Li16Nb2N8O (R-3): theory against experiment

Lattice constant a: calculated: DFT (PBE) 5.974 Å | lab: 5.984 Å (single crystal, single-crystal diffraction)
Lattice constant c: calculated: DFT (PBE) 25.44 Å | lab: 25.484 Å (single crystal, single-crystal diffraction)